compound, symmetry, system, observed, method, remark, result
RuAlTi2N4, #187, -, -, HSE06, -, minimum optical phonon frequency ω_min at the Γ point (imaginary modes negative) -342.6 cm⁻¹
Ba6Tc2N6O, R-3, -, -, LDA, -, average DOS within approximately ±0.4 eV of the Fermi level 0.600 states/eV per atom
ZrSiO4, Cmmm, -, "ZrSiO4 (zircon, tetragonal, I41/amd): highest zone-centre phonon = 1008 cm⁻¹ (Raman spectroscopy)", r2SCAN, without LO-TO splitting, highest phonon wavenumber at q = 0 (without LO–TO splitting) 856 cm⁻¹
In2Fe3Ti, #123, -, -, PET-OMat-S (machine-learned potential), -, shear modulus (VRH average) 46.17 GPa; Hill Young's modulus E_H 115.1 GPa; elastic stiffness constant C11 123.3 GPa; elastic stiffness constant C12 52.77 GPa; elastic stiffness constant C13 59.66 GPa; elastic stiffness constant C33 94.44 GPa
Zr6NbSc, #187, -, -, PET-OMat-S (machine-learned potential), -, B_0 92 GPa
Na4Tl4As3P, P1, -, -, LDA, doubtful: it includes the strain energy of another functional's geometry, formation energy per atom -0.14 eV atom⁻¹
Pt6TaGe, #123, -, -, HSE06, -, minimum optical phonon frequency ω_min at the Γ point (imaginary modes negative) 51.57 cm⁻¹
FeCr4, #87, -, -, MACE-MPA-0 (machine-learned potential), -, shear modulus (VRH average) 110.2 GPa; Hill Young's modulus E_H 276.7 GPa; elastic stiffness constant C11 346.0 GPa; elastic stiffness constant C12 117.3 GPa; elastic stiffness constant C13 111.2 GPa; elastic stiffness constant C33 323.4 GPa
Cu2PtTe6, #162, -, -, r2SCAN, -, computed band gap E_g 0.00 eV
FeLaSi, #129, -, -, MN15-L, -, average DOS within approximately ±0.2 eV of the Fermi level 0.915 states/eV per atom
α-NbO2, -, -0.5% (001) biaxial strain, -, PBEsol, -, minimum optical phonon frequency ω_min at the Γ point (imaginary modes negative) 65.23 cm⁻¹
MnSeSN3Cl2, P-1, -, -, r2SCANh, -, max. atomic spin moment m_s 2.724 μ_B
CdGeIn2O5, #156, -, -, r2SCAN+rVV10, -, density ρ 6.900 g/cm^3; mean nearest-neighbour distance 2.232 Å; cell parameter a 3.336 Å; avg. NN distance at the In site (3 neighbors) 2.073 Å
Na2CsAsSe4, #121, -, -, LDA, -, hole effective mass (harmonic mean over directions) 1.339 mₑ
FeS, #187, external pressure of 3 GPa, "FeS (hexagonal) at ambient pressure: ordered moment = 4 μB (for Fe, neutron diffraction)", MS1, not the ground state, average DOS within approximately ±0.2 eV of the Fermi level 0.539 states/eV per atom; average v_F 2.768 10⁵ m/s; spin polarization around the Fermi energy -16.98 %; max. atomic spin moment m_s 3.438 μ_B
CaB4O7, #63, +2.4% (001) biaxial strain, -, mBJ, doubtful, effective mass of electrons 3.45 mₑ
WSrBa2O6, #12, +0.75% (010) biaxial strain, -, HSE06, -, atomic volume 16.0 Å3/atom
AlFe3, #225, -, "ordered moment = 2.2 μB (for Fe, Fe_I site with eight Fe neighbours, ordered compound)", LDA, -, average DOS within approximately ±0.2 eV of the Fermi level 1.297 states/eV per atom; average v_F 1.535 10⁵ m/s; spin polarization around the Fermi energy 46.35 %; max. atomic spin moment m_s 2.146 μ_B
Co6Ru, C2/m, -, -, MACE-MPA-0 (machine-learned potential), without LO-TO splitting, highest phonon wavenumber at q = 0 (without LO–TO splitting) 215 cm⁻¹
MgPbSe2, #59, -, -, HSE06, -, computed band gap E_g 1.56 eV
Ge3Si3N8, R3, +3% uniaxial strain along [0001], -, G0W0+BSE, -, n(589 nm) with excitonic effects 2.197
InCuAg2S4, #39, -, -, PBEsol, -, atomic volume 21.3 Å3/atom
Cu2KCsC4, #123, -, -, LDA, doubtful: it includes the strain energy of another functional's geometry, formation energy per atom 0.45 eV atom⁻¹
CoVHfSi2, #119, -, -, PBEsol, -, average DOS within approximately ±0.2 eV of the Fermi level 1.009 states/eV per atom; spin polarization around the Fermi energy 16.50 %; max. atomic spin moment m_s 1.438 μ_B; m_L (most magnetic element) -0.031 μ_B